Computed values

With GFN1-xTB (tight binding), we obtain for cubic titanium (Fm-3m) a volume of 18 Å³/atom. In experiments on Ti (P63/mmc), the volume is 17.64 Å³/atom (diffraction). Calculations on tetragonal ZrHfO4 (P4/mmm) with DFT (r2SCAN) yield a formation energy of -3.7 eV/atom.